At the PBEsol level, VCuI2F in C2/m (external pressure of 3 GPa) shows a lattice parameter a of 7.827 Å, a b-axis lattice constant of 7.329 Å, a cell length c of 7.552 Å, a crystal density of 6.117 g cm⁻³, a mean nearest-neighbour distance of 2.381 Å and a minimum first-shell coordination distance d_min of V of 1.957 Å.
According to PBE+U, GdCdZn10 in Imma has a lattice parameter a of 10.66 Å, a b-axis lattice constant of 10.79 Å and a cell length c of 7.015 Å.
At the r2SCAN level, Mg2CdZn2O5 in R3m (ε_[0001] = +3%, uniaxial) shows a lattice parameter a of 3.250 Å, a cell length c of 42.03 Å, a crystal density of 4.818 g cm⁻³, a mean nearest-neighbour distance of 1.999 Å, a minimum first-shell coordination distance d_min of O of 1.964 Å and a largest O–ligand distance in the first coordination shell of 2.236 Å.
At the PBE level, orthorhombic perovskite BTO (biaxial ε_∥ = -1.2%, (100) plane) shows a lattice parameter a of 4.010 Å, a b-axis lattice constant of 5.729 Å, a cell length c of 5.780 Å, a crystal density of 5.832 g cm⁻³, a mean nearest-neighbour distance of 2.073 Å and a minimum first-shell coordination distance d_min of Ti of 1.855 Å. In the lab, BaTiO3 (Amm2) shows a = 3.99, b = 5.669, c = 5.682 Å (diffraction, on the paper's own axes). In the lab, unstrained BaTiO3 (P4mm) shows a density of 6.08 g/cm³.
According to PBEsol, Ti2ZnSn in Pmmm (external pressure of 4.5 GPa) has a lattice parameter a of 2.892 Å, a b-axis lattice constant of 3.968 Å, a cell length c of 5.621 Å, a crystal density of 7.204 g cm⁻³, a mean nearest-neighbour distance of 2.724 Å and a minimum first-shell coordination distance d_min of Ti of 2.649 Å.
According to PBE, In7P3Sb4 in Imm2 has a lattice parameter a of 4.491 Å, a b-axis lattice constant of 4.491 Å, a cell length c of 44.32 Å, a crystal density of 5.141 g cm⁻³ and a mean nearest-neighbour distance of 2.723 Å.
According to r2SCAN, TiWSi4 in Amm2 (biaxial ε_∥ = -3.6%, (001) plane) has a lattice parameter a of 3.711 Å, a b-axis lattice constant of 3.250 Å, a cell length c of 13.64 Å, a crystal density of 6.944 g cm⁻³, a mean nearest-neighbour distance of 2.485 Å and a minimum first-shell coordination distance d_min of W of 2.571 Å.
At the PBE+D3(BJ) level, In3GaSe3S in P3m1 (biaxial ε_∥ = -4.5%, (0001) plane) shows a lattice parameter a of 3.741 Å, a cell length c of 16.82 Å, a crystal density of 5.563 g cm⁻³, a mean nearest-neighbour distance of 2.543 Å, a minimum first-shell coordination distance d_min of Ga of 2.475 Å and a largest Ga–ligand distance in the first coordination shell of 2.607 Å.